Simulation summary

half-Heusler niobium iron antimonide | LDA | compression modulus: 194 GPa
C15 HfV2 [Fd-3m] | optB86b-vdW | E_f: 0.0 eV atom⁻¹
InTe [Fm-3m] | optB88-vdW | mean atomic volume: 31 Å3/atom; vs expt.: volume 29.22 Å³/atom (diffraction)
inverse spinel nickel ferrite [Imma] | BLYP | unit-cell edge length a: 5.959 angstrom | b-axis lattice constant: 5.993 angstrom | lattice parameter c: 8.386 angstrom
A15 V3Sn [Pm-3n] | r2SCAN | mean atomic volume: 16 Å3/atom; vs expt.: volume 15.39 Å³/atom (diffraction)
layered lithium cobalt oxide | revPBE+D3 | stiffness matrix element C33: 232 GPa | stiffness matrix element C44: 71.4 GPa | stiffness matrix element C66: 130 GPa
scheelite-type barium tungstate [I4_1/a] | r2SCAN | highest Γ-point phonon frequency including LO-TO splitting: 946 cm-1
tetragonal zircon BiVO4 [I41/amd] | BLYP | unit-cell edge length a: 7.471 angstrom | lattice parameter c: 6.545 angstrom; vs expt.: a = 7.303 Å (dreyerite, zircon type, single crystal, X-ray diffraction)
Pb5Ge3O11 [P3] | RPBE | unit-cell edge length a: 10.673 angstrom | lattice parameter c: 11.228 angstrom; vs expt.: a = 10.19, c = 10.624 Å (diffraction)
CsSbSe2 [P2_1/c] | HSEsol | theoretical minimum direct band gap: 2.20 eV
CrB-type NbB [Cmcm] | revPBE | longitudinal sound velocity: 8.35 km s⁻¹ | S-wave velocity VS: 5.14 km s⁻¹ | Debye temp.: 745 K; vs expt.: Debye temperature 566 K (0 K)
Pb3Zr5 [P6_3/mcm] | r2SCAN+D3 | mean atomic volume: 23 Å3/atom; vs expt.: volume 23.04 Å³/atom (diffraction)
beta-gallium oxide | vdW-DF-cx | mean atomic volume: 11 Å3/atom; vs expt.: volume 10.44 Å³/atom (273 K, diffraction)
body-centered cubic potassium | PBE0 | unit-cell edge length a: 5.329 angstrom; vs expt.: a = 5.33 Å (bcc)
Cs2AgBiCl6 double perovskite [Fm-3m] | LDA | mean atomic volume: 29 Å3/atom; vs expt.: volume 31.43 Å³/atom (293 K, diffraction)
C49 zirconium disilicide | r2SCAN | E_f: -0.7 eV atom⁻¹; vs expt.: formation enthalpy -159 kJ/mol (298 K)
yttrium nickel borocarbide (YNi2B2C) [I4/mmm] | revPBE+D3 | mean atomic volume: 11 Å3/atom
holmium phosphate (HoPO4) [I4_1/amd] | revPBE+D3 | unit-cell edge length a: 6.881 angstrom | lattice parameter c: 6.030 angstrom; vs expt.: a = 6.877, c = 6.018 Å (xenotime, single crystal, single-crystal X-ray diffraction)
marcasite-type iron diselenide [Pnnm] | MS2 | net magnetic moment μ: 0.0 μB per atom
vacancy-ordered double perovskite cesium tellurium iodide | revTPSS | mean atomic volume: 47 Å3/atom
titanium trisulfide (TiS3) [P2_1/m] | PBE+D3 (remark: without LO-TO splitting) | highest phonon wavenumber at q = 0 (without LO–TO splitting): 538 cm-1; vs expt.: highest zone-centre phonon 559 cm⁻¹ (Ag diatomic S-S stretch, Raman)
ferroelectric tin thiohypodiphosphate, on the r2SCAN structure | HISS | theoretical band-gap energy: 3.1 eV
VAgCs2S4 [Fddd], on the r2SCAN+rVV10 structure | G₀W₀@r2SCAN | theoretical minimum direct band gap: 3.05 eV
Bi4Si3O12 [I-43d] | r2SCAN | low-frequency dielectric constant: 16; vs expt.: static permittivity 13.7 (single crystal, dielectric measurement versus frequency)